| formula | space group | system | method | remark | result | experiment |
|---|---|---|---|---|---|---|
| LiScBi2O6 | R3 | - | GGA-PBEsol | doubtful | static relative permittivity 23.9 | - |
| Ti2Co3NiAl10 | Amm2 | +0.8% uniaxial strain along [010] | r²SCAN | - | electronic DOS in a window of about ±0.4 eV centered on the Fermi energy 0.424 states/eV per atom; strain energy 0.739 meV/atom; uniaxial normal stress (compression negative) 2.023 GPa | - |
| Mn3Pt | P-4m2 | - | WC | - | electronic DOS in a window of about ±0.4 eV centered on the Fermi energy 1.050 states/eV per atom; largest on-site spin moment 2.615 μB | Mn3Pt (phase not stated): ordered moment 3 μB (for Mn, 77 K, atomically ordered) |
| Hg3MgSTe3 | R3m | - | SG4 | - | min. optical phonon freq. at Γ (imag. as negative) 14.59 cm-1 | - |
| HfV3 | P4/nmm | - | LDA | - | electronic DOS in a window of about ±0.2 eV centered on the Fermi energy 1.476 states/eV per atom | - |
| CrV10 | C2/m | - | MACE-MPA-0 (machine-learned potential) | - | Voigt–Reuss–Hill shear modulus 35.12 GPa; modulus of elasticity (Hill average) 99.53 GPa; Poisson's ratio from the Hill-averaged bulk and shear moduli 0.417; longitudinal sound velocity v_l (polycrystalline) 6.168 km s⁻¹; S-wave velocity of the polycrystalline material 2.326 km s⁻¹; Debye temperature Θ_D from the average sound velocity 333.7 K | - |
| ReS3Se3Ti2 | Cm | - | r²SCAN+rVV10 | - | average distance from the Ti site to its 6 nearest neighbors 2.475 Å | - |
| UCuAs2 | P4/nmm | +1.5% biaxial strain in the (001) plane, other dimensions held | GGA-PBEsol | - | calculated bandgap energy 0.00 eV | - |
| Cd5SSeTe3 | R3m | - | HSE06 | - | calculated bandgap energy 0.99 eV | - |
| AgAu2Sn4 | R-3m | pressurized to 4.5 GPa | r²SCAN | - | electronic DOS in a window of about ±0.2 eV centered on the Fermi energy 0.364 states/eV per atom | - |
| Hf2InSc4Tl | P4/mmm | ε_biax = +1.5% in the (001) plane, all other strains zero | GGA-PBEsol | - | electronic DOS in a window of about ±0.4 eV centered on the Fermi energy 1.029 states/eV per atom; strain energy 5.343 meV/atom; direction-averaged in-plane stress σ_ip (positive for tension) 2.388 GPa | - |
| F3PdTl | Pm-3m | - | r²SCAN+rVV10 | - | electronic DOS in a window of about ±0.2 eV centered on the Fermi energy 0.284 states/eV per atom | - |
| BaPt4Sr3Te4 | C2/m | +1% axial strain in the [010] direction | GGA-PBEsol | - | volume per atom 26.4 Å^3/atom | - |
| Fe4GaTi3 | P4/mmm | ε_biax = +4.5% in the (001) plane, all other strains zero | GGA-PBEsol | - | reflectance at 589 nm 59.73 %; refractive index n (λ = 589 nm) 4.640; k at 589 nm 3.779; refractive index n (λ = 193 nm) 1.222; k at 193 nm 2.292 | - |
| AlCd4GaPd2 | P-6m2 | biaxial ε_∥ = +1.2%, (0001) plane | HSE06 | - | calculated bandgap energy 0.00 eV | - |
| KIrO2 | P-3m1 | - | r²SCAN | - | second-order elastic constant C13 42.27 GPa; second-order elastic constant C33 246.8 GPa; second-order elastic constant C44 25.74 GPa; Poisson's ratio from the Hill-averaged bulk and shear moduli 0.309; longitudinal sound velocity v_l (polycrystalline) 4.889 km s⁻¹; S-wave velocity of the polycrystalline material 2.568 km s⁻¹ | - |
| LaIrRhPt3 | Imma | - | SevenNet-l3i5 (machine-learned potential) | - | heat of formation -0.61 eV per atom | - |
| Mn3Pd5 | P4/mmm | no spin | LDA | - | electronic DOS in a window of about ±0.4 eV centered on the Fermi energy 1.677 states/eV per atom | - |
| ordered Ba0.5Sr0.5O2 | C2/m | pressurized to 8 GPa | HSE06 | - | optical absorption threshold at 10 per micron 7.836 eV; reflectance at 589 nm 9.412 %; refractive index n (λ = 589 nm) 1.885; k at 589 nm 0.000; refractive index n (λ = 193 nm) 2.089; k at 193 nm 0.043 | - |
| As2S5 | C2/m | - | PET-OMAD-S (machine-learned potential) | doubtful: it includes the strain energy of another functional's geometry | heat of formation 0.01 eV per atom | As2S5 (phase not stated): formation enthalpy -0.217 eV/atom (298 K) |
| Cl5GaNa4 | C2/m | biaxial ε_∥ = -1%, (001) plane | HSE06 | - | calculated lowest direct band-gap energy E_dir 4.880 eV; strain energy 0.839 meV/atom; direction-averaged in-plane stress σ_ip (positive for tension) -0.471 GPa | - |
| B2 RuAl | Pm-3m | +1.6% biaxial strain in the (110) plane | HSE06 | - | volume per atom 13.4 Å^3/atom | unstrained RuAl (Pm-3m): volume 13.39 Å³/atom (diffraction) |
| La2Ni3Pt | R-3m | cell parameters taken from Ca2PtNi3 | HSE06 | - | second-order elastic constant C33 227.3 GPa; second-order elastic constant C44 44.18 GPa; Poisson's ratio from the Hill-averaged bulk and shear moduli 0.364; longitudinal sound velocity v_l (polycrystalline) 4.500 km s⁻¹; S-wave velocity of the polycrystalline material 2.078 km s⁻¹; Debye temperature Θ_D from the average sound velocity 276.0 K | - |
| Ag2CdSSnTe3 | Cc | - | GGA-PBEsol | - | Voigt–Reuss–Hill shear modulus 13.65 GPa; modulus of elasticity (Hill average) 37.21 GPa; Poisson's ratio from the Hill-averaged bulk and shear moduli 0.363; longitudinal sound velocity v_l (polycrystalline) 3.275 km s⁻¹; S-wave velocity of the polycrystalline material 1.519 km s⁻¹; Debye temperature Θ_D from the average sound velocity 163.5 K | - |